Simulation summary

Compound  Space group  Case  Method  Remark  Result  experiment
PbSi2Ge3  P3m1  under +0.75% of biaxial strain in the (0001) plane ({111} on the underlying cubic axes)  PBE  -  density of states within about 0.4 eV of the Fermi energy 0.144 states/eV per atom  -
In2AsSb  Pmn21  (100) surface, 6.8 Å film  PBE+D3(BJ)  doubtful: it includes the strain energy of another functional's geometry  E_surf 0.58 J/m^2  -
Al2 Ni1 O4  Fd-3m  Fe_{Ni} defect, 1 of 4 replaced  PBE  doubtful  density of states within about 0.4 eV of the Fermi energy 0.435 states/eV per atom; degree of spin polarisation around EF -99.99 %  -
Ni1 Ru1 Si2(110) surface  P4/mmm  film 8.2 angstroms in thickness  PBEsol  -  work function φ 4.78 eV  -
B2 C2 Pb1  I4/mcm  -  optB88-vdW  -  theoretical bandgap 0.00 eV  -
Be2GeSiAs4  I-4  neutral Si vacancy, 40-atom cell  PBEsol  -  mean outward displacement of first-shell atoms from the defect site -0.232 Å; largest atomic shift in the host crystal 0.236 Å  -
Cu2Sb-type MnAlGe  P4/nmm  (100) surface, 3.8 Å film  PBEsol  -  density of states within about 0.2 eV of the Fermi energy 0.824 states/eV per atom; largest local magnetic moment (spin contribution) 2.854 μ_B  -
Cu1 Pt1(100) surface  C2/m  film 6.6 angstroms in thickness  LDA  doubtful: it includes the strain energy of another functional's geometry  E_surf 2.63 J/m^2  -
MgCu4Sn  F-43m  neutral Mg-on-Sn antisite, 24-atom cell  r2SCAN  -  mean outward displacement of first-shell atoms from the defect site -0.023 Å; largest atomic shift in the host crystal 0.038 Å  -
211 MAX phase V2AlC  -  -  PBE+rVV10L  -  density of states within about 0.4 eV of the Fermi energy 0.556 states/eV per atom  -
C8 Rb1(10-10) surface  P6/mmm  film 12.8 angstroms in thickness  LDA  -  average nearest-neighbor distance ⟨dNN⟩ 1.593 Å; slab thickness between the outermost nuclei 13.51 Å; shortest interatomic distance 1.418 Å  -
GeCr2SiSe6  -  neutral Ge-on-Cr antisite in a sheet, 30-atom cell  HSE06  -  net spin magnetisation per cell 14 μ_B; largest local magnetic moment (spin contribution) 3.200 μ_B  -
Hf1 N3 Nb1 Zr1(11-20) surface  P3m1  film 9.5 angstroms in thickness  LDA  doubtful: it includes the strain energy of another functional's geometry  E_surf 3.06 J/m^2  -
Fe1 Mn1 O7 V2  C2  -  HSE06  doubtful  theoretical max. energy gap near EF 1.012 eV  -
YLuO3  P3m1  (11-20) surface, 7.2 Å film  revPBE  -  ionization energy 3.99 eV  -
ordered Cd0.5Hg0.5Se0.25Te0.75  R3m  neutral Te_{Hg} defect (next to 3 Se and 1 Te), pure-element reservoirs, 32-atom supercell  PBEsol  doubtful: it includes the strain energy of another functional's geometry  energy of formation 1.50 eV  -
Li1 O2 V1  R-3m  -  PW91  -  density of states within about 0.2 eV of the Fermi energy 0.537 states/eV per atom; mean carrier speed at the Fermi energy 2.854 10⁵ m/s  -
Ir1 O3 Ti1  R3c  -  LDA  -  theoretical bandgap 0.00 eV  -
WMoO6  Pmn21  sheet, 2 layers  PBE  -  CBM depth below vacuum 7.77 eV  -
W2S3Se  P-3m1  As substituting for S (site 2 of 3), 16.7% As  PBE+D3(BJ)  -  theoretical max. energy gap near EF 0.285 eV; theoretical energy gap between occupied and unoccupied states 0.000 eV  -
Hf2CuAl3  Cm  (010) surface, 8.6 Å film  PBE  -  work function φ 4.39 eV  -
Pt1 Se6 Sn1 Ti1  Cm  2D form, number of layers: 2  PBE+D3(BJ)  -  average nearest-neighbor distance ⟨dNN⟩ 2.547 Å; vertical distance between the top and bottom atoms 9.102 Å; average layer spacing d_avg 5.810 Å  -
PdIr3Si4  Pm  -  r2SCAN  -  theoretical bandgap 0.00 eV  -
B6 P1(10-11) surface  R-3m  film 9.5 angstroms in thickness  r2SCAN  -  theoretical bandgap 0.00 eV  bulk B6 P1 (rhombohedral, R-3m): band gap = 3.4 eV (298 K, indirect)
α-SnSe  -  2D form, number of layers: 2  rev-vdW-DF2  -  ionization energy 4.54 eV  SnSe (orthorhombic (GeS-type, Pnma)): ionisation energy = 4.92 eV ((100) face, XPS secondary cut-off)
Hf2As2BrI  Pmm2  sheet, 1 layer  PBE+D3(BJ)  doubtful  work function φ 5.04 eV  -
Co2 Mn1 Ti1(110) surface  Fm-3m  film 8.0 angstroms in thickness  LDA  -  density of states within about 0.2 eV of the Fermi energy 0.712 states/eV per atom; largest local magnetic moment (spin contribution) 2.958 μ_B  -
TiO2(B)  C2/m  (100) surface, film 11.6 angstroms in thickness  LDA  -  CBM depth below vacuum 5.02 eV  TiO2 (phase not stated): electron affinity = 4.2 eV (approximate, solar cell photoanode)
ScGa2AlO6  R3  -  SevenNet-l3i5 (machine-learned potential)  -  elastic constant C44 75.76 GPa; maximum phonon frequency at Γ (simulation cell) 660.9 cm^-1; Poisson's ratio (Hill) 0.307; longitudinal sound velocity vl (polycrystalline) 7.790 km s⁻¹; vt (polycrystal) 4.109 km s⁻¹; Debye temperature derived from elastic moduli 630.2 K  -
As3 Ga2 In4 P3  P1  neutral V_{In} defect (site 4 of 4), pure-element reservoirs, 24-atom supercell  SevenNet-l3i5+D3(BJ) (machine-learned potential)  -  energy of formation 2.29 eV  -
ordered Zr0.5Ti0.5VSi4  C222  -  PET-OMAD-S (machine-learned potential)  -  ΔEf -0.57 eV/atom  -
ordered W0.75Mo0.25SSe  Pmm2  neutral Se_{S} defect (site 1 of 2), 24-atom simulation cell  PBE+D3(BJ)  -  mean outward displacement of first-shell atoms from the defect site 0.026 Å; largest atomic shift in the host crystal 0.027 Å  -